{"compound": "Nb3Te5Se", "space_group": "Cm", "method": "PET-OMat-S (machine-learned potential)", "bulk elastic modulus [GPa]": 61}
{"compound": "Zn3SSe2", "space_group": "I-4m2", "method": "MACE-MPA-0 (machine-learned potential)", "bulk elastic modulus [GPa]": 61}
{"compound": "TiSiC2", "space_group": "P3m1", "method": "MACE-MPA-0 (machine-learned potential)", "bulk elastic modulus [GPa]": 176}
{"compound": "Zr2TiSiO8", "space_group": "I-4m2", "method": "SevenNet-l3i5 (machine-learned potential)", "bulk elastic modulus [GPa]": 195}
{"compound": "Zr4GaAlC2", "space_group": "P-6m2", "method": "SevenNet-0 (machine-learned potential)", "bulk elastic modulus [GPa]": 120}
{"compound": "CaMg2As2", "space_group": "P-3m1", "method": "r2SCAN+D4", "bulk elastic modulus [GPa]": 56}
{"compound": "GaAl2N3", "space_group": "I-4m2", "method": "PBE+D3(BJ)", "bulk elastic modulus [GPa]": 191}
{"compound": "Ga4TeSeS2", "space_group": "P3m1", "method": "PBE+D3(BJ)", "bulk elastic modulus [GPa]": 32}
{"compound": "Cd3Hg3S4Se2", "space_group": "P3m1", "method": "PET-OMAD-S (machine-learned potential)", "bulk elastic modulus [GPa]": 56}
{"compound": "CoPt3Al6", "space_group": "P3m1", "method": "SevenNet-0 (machine-learned potential)", "bulk elastic modulus [GPa]": 134}
{"compound": "Mg6AuAg", "space_group": "P4/mmm", "method": "PET-OMat-S (machine-learned potential)", "bulk elastic modulus [GPa]": 49}
{"compound": "Hg5Se4Te", "space_group": "I-4m2", "method": "PET-OMat-S+D3(BJ) (machine-learned potential)", "bulk elastic modulus [GPa]": 46}
{"compound": "β-indium monoselenide", "space_group": "P6_3/mmc", "expt.": "InSe (3-layer polytype, R3m): bulk modulus = 24 GPa (single crystal, single-crystal X-ray diffraction under pressure)", "method": "PBE+D4+SOC", "bulk elastic modulus [GPa]": 28}
{"compound": "Sc3GaN4", "space_group": "Pmmm", "method": "r2SCAN+rVV10", "bulk elastic modulus [GPa]": 219}
{"compound": "Na6CdI8", "space_group": "Fm-3m", "method": "PBE+D3", "bulk elastic modulus [GPa]": 16}
{"compound": "PtCu5Sn6", "space_group": "C2/m", "method": "MACE-MPA-0 (machine-learned potential)", "bulk elastic modulus [GPa]": 76}
{"compound": "platinum monosulfide (PtS)", "space_group": "P4_2/mmc", "method": "PET-OMat-S (machine-learned potential)", "bulk elastic modulus [GPa]": 112}
{"compound": "SrGaGeH", "space_group": "P3m1", "method": "MACE-MPA-0 (machine-learned potential)", "bulk elastic modulus [GPa]": 45}
{"compound": "InB3P4", "space_group": "P-43m", "method": "DFT-PBE", "bulk elastic modulus [GPa]": 117}
{"compound": "CaCdCl4", "space_group": "C2/m", "method": "PBEsol+D3", "bulk elastic modulus [GPa]": 31}
{"compound": "Cd2ZnS3", "space_group": "I-4m2", "method": "DFT-PBE", "bulk elastic modulus [GPa]": 58}
{"compound": "wurtzite CdO", "space_group": "P63mc", "expt.": "CdO (Fm-3m): bulk modulus = 150 GPa (powder, high-pressure X-ray diffraction)", "method": "CHGNet 0.3.0 (machine-learned potential)", "bulk elastic modulus [GPa]": 93}
{"compound": "InAuSb2", "space_group": "P3m1", "method": "PET-MAD-S 1.6 (machine-learned potential)", "bulk elastic modulus [GPa]": 51}
{"compound": "Mg4CuS5", "space_group": "I4/mmm", "method": "SevenNet-0 (machine-learned potential)", "bulk elastic modulus [GPa]": 69}